Simulation summary

* Be2Mn in P63/mmc, no. 194: PBE DOS within ~0.4 eV of E_F 0.665 states/eV per atom
* ordered Sn0.5Si0.5O2 in P2, no. 3, -2% isotropic strain within the (001) plane: PBEsol maximum distance from O to its first-shell neighbors 1.941 Å, (001) out-of-plane strain 1.216 %
* ordered Sc0.6In0.2Al0.2N in R3m, no. 160, +2% isotropic strain within the (0001) plane: PBEsol (0001) out-of-plane strain -0.905 %
* NiS in R-3m: PBE net magnetization 0.00 μB per atom
* C14 TiZn2, -3% isotropic strain within the (0001) plane: BLYP strain energy 20.30 meV per atom, mean in-plane normal stress in the tension-positive convention -7.430 GPa
* PtNiGa2 in P4/mmm, no. 123, +1.2% isotropic strain within the (001) plane: PBE DOS within ~0.2 eV of E_F 0.468 states/eV per atom
* Re3B in Cmcm, no. 63, -1% [100] uniaxial strain: PBE unit cell dimension a 2.873 Å, cell length b 9.427 Å, c 7.370 Å, density 18.95 g/cc, average nearest-neighbor distance 2.228 Å, shortest B–neighbor distance in the first coordination shell 2.214 Å; vs lab value: Re3B (Cmcm): a = 2.89, b = 9.313, c = 7.258 Å (diffraction, on the paper's own axes); unstrained Re3B (orthorhombic, Cmcm): density = 19.36 g/cm³ (theoretical density)
* ZnGaAlO4 in R3m, no. 160: LDA electron band mass 0.28 m0
* EuGa4 in I4/mmm, no. 139, +1.5% isotropic strain within the (001) plane: PBE (001) out-of-plane strain -1.246 %
* ordered Ge0.25Si0.75O2 in C2, no. 5: optB88-vdW cell volume per atom 13.0 Å3/atom
* strontium dichloride in Pnnm, no. 58: PBEsol (remark: without LO-TO splitting) maximum zone-center phonon frequency (no LO-TO splitting) 230 1/cm
* LiCaHfNbO6 in F-43m: PBEsol lowest optical phonon frequency at Γ (imaginary shown as negative) -209.4 1/cm
* KNaMgF4 in I4mm, no. 107, -1.2% isotropic strain within the (001) plane: PBEsol (remark: doubtful) hole eff. mass (directional harmonic avg.) 3.882 m0
* HgBe3S3Se in P3m1, no. 156: PBEsol (remark: without LO-TO splitting) maximum zone-center phonon frequency (no LO-TO splitting) 633 1/cm
* bismuth oxysulphide in I4/mmm, no. 139: PBE+D3(BJ) arithmetic mean of the Voigt and Reuss shear moduli 22.33 GPa, VRH-averaged elastic modulus E 61.83 GPa, single-crystal elastic constant C11 169.7 GPa, single-crystal elastic constant C12 75.28 GPa, single-crystal elastic constant C13 43.42 GPa
* CrMnCl6 in R3, no. 146: PBE (remark: doubtful: it includes the strain energy of another functional's geometry) enthalpy of formation -1.17 eV atom⁻¹